{"formula": "MnFe2Co", "sg": "Cmmm", "case": "+4.5% biaxial strain in the (100) plane, other dimensions held", "xc": "PBEsol", "magnetization M [μ_B/atom]": 2.0}
{"formula": "ordered LiTa0.5Nb0.5O3", "sg": "Amm2", "xc": "PBE", "cell length a [Å]": 5.674, "b lattice parameter [Å]": 6.635, "lattice parameter c [Å]": 7.633, "D_calc [g/cc]": 4.435, "mean nearest-neighbour (NN) spacing [Å]": 1.912}
{"formula": "AgHgO", "sg": "P4/mmm", "case": "at 2.5 GPa", "xc": "PET-OMat-S (machine-learned potential)", "volume [A^3/atom]": 18}
{"formula": "LaAuAl intermetallic", "sg": "P63/mmc", "xc": "r2SCAN", "theoretical VBM–CBM gap [eV]": 0.0}
{"formula": "Ge3Si5", "sg": "Pm", "xc": "B3LYP", "theoretical direct band gap [eV]": 1.946}
{"formula": "Lu2Co3Ga9 intermetallic", "sg": "Cmcm", "xc": "PBE", "ΔHf [eV/atom]": -0.5}
{"formula": "W3MoO12", "sg": "P4/mmm", "xc": "PBEsol", "theoretical VBM–CBM gap [eV]": 0.2}
{"formula": "magnesium tin zinc oxide Mg2SnZnO4", "sg": "I4mm", "case": "P = 2 GPa", "xc": "PET-OMat-S+D3(BJ) (machine-learned potential)", "volume [A^3/atom]": 11}
{"formula": "barium tantalum titanium oxide Ba3TaTi2O9", "sg": "P4/mmm", "case": "P = 6 GPa", "xc": "PBEsol", "D(E) averaged from about 0.4 eV below to about 0.4 eV above EF [states/eV per atom]": 0.177}
{"formula": "Ti3MoAl8 intermetallic", "sg": "Imm2", "xc": "EAM (force field)", "lowest optical-branch frequency at the BZ center (negative for an imaginary mode) [cm^-1]": 64.73}
{"formula": "NbBi intermetallic", "sg": "I41md", "case": "ε_biax = +1.6% in the (001) plane, all other strains zero", "xc": "HSE06", "remark": "doubtful: the step to a band edge, which was taken from another method's bands, may not hold here", "theoretical VBM–CBM gap [eV]": 0.0}
{"formula": "orthorhombic zinc germanium dinitride", "sg": "Pna21", "case": "(001) in-plane biaxial strain of +1.5%", "xc": "PBEsol", "cell length a [Å]": 5.541, "b lattice parameter [Å]": 6.516, "lattice parameter c [Å]": 5.157, "D_calc [g/cc]": 5.922, "mean nearest-neighbour (NN) spacing [Å]": 1.921, "shortest Ge nearest-neighbour distance [Å]": 1.878, "lab value": "ZnGeN2 (ordered orthorhombic, wurtzite-derived, Pna21): a = 6.44, b = 5.467, c = 5.191 Å (Pna21 setting, x-ray diffraction, on the paper's own axes)"}